DFT results

DFT (r2SCAN) gives Ca₃Pd₄Ge₄ (Immm, No. 71) a volume per atom of 20.4 Å^3/atom.
DFT (r2SCAN) predicts that CsHoZnTe₃ (Cmcm, No. 63) has a volume per atom of 36.6 Å^3/atom. In experiments on it, the volume is 35.31 Å³/atom (153 K, diffraction).
r2SCAN+rVV10 predicts that Rb₃SbSe₄ (Pnma, No. 62) has a volume per atom of 35.7 Å^3/atom.
DFT (r2SCAN) predicts that Ba₃Zn₄ (Cmcm, No. 63) has a volume per atom of 30.9 Å^3/atom.
DFT (r2SCAN) gives Sc4RuAl3 (P4/mmm) a volume per atom of 18.5 Å^3/atom.
hybrid DFT (HSE06) gives SnGeO4 (P21/c) a volume per atom of 10.6 Å^3/atom.
r2SCAN+rVV10 gives Y₃Ag₂ (P4/mbm, No. 127) (spin-restricted) a volume per atom of 25.8 Å^3/atom.
DFT (r2SCAN) predicts that Ba₃TiTa₄O₁₅ (Pc, No. 7) has a volume per atom of 13.7 Å^3/atom.